HSE06 gives Ga2In2YN5 (No. 71) (same cell size and shape as ScIn2Ga2N5) a calculated lowest direct band-gap energy E_dir of 2.100 eV.
PBEsol gives Cs3SO4H (No. 215) (-1% uniaxial strain parallel to [111]) a calculated lowest direct band-gap energy E_dir of 2.830 eV.
revM06 gives ordered Mg0.4Hg0.6Se (No. 119) (same cell size and shape as Mg2Hg3S5) a calculated lowest direct band-gap energy E_dir of 2.979 eV and a median photon energy of the optical transitions of 7.918 eV.
r2SCAN+D3(BJ) predicts that ZnAl2Se4 (R-3m) (+3% biaxial strain in the (0001) plane) has a calculated lowest direct band-gap energy E_dir of 1.553 eV. Experimentally, unstrained ZnAl2Se4 (I-4) has a band gap of 3.52 eV (13 K, optical energy gap).
PBEsol+D3(BJ) gives InAl3SbAs3 (Pmm2) a calculated lowest direct band-gap energy E_dir of 0.807 eV.
HSE06 gives Ag2ZnBr4 (Aem2) a calculated lowest direct band-gap energy E_dir of 2.643 eV.
LDA gives Sn3Pb3S4Se2 (No. 156) (under uniaxial strain of -3% in the [11-20] direction, other dimensions fixed) (remark: doubtful: the gap is so narrow that the bands may be crossed or inverted) a calculated lowest direct band-gap energy E_dir of 0.197 eV.
HSE06 predicts that beta-copper(I) gallium oxide (-2.4% (010) biaxial strain, out-of-plane dimension fixed) (remark: doubtful) has a calculated lowest direct band-gap energy E_dir of 1.052 eV. As measured, unstrained CuGaO2 (Pna21) has a band gap of 1.47 eV (powder, diffuse reflectance absorption edge).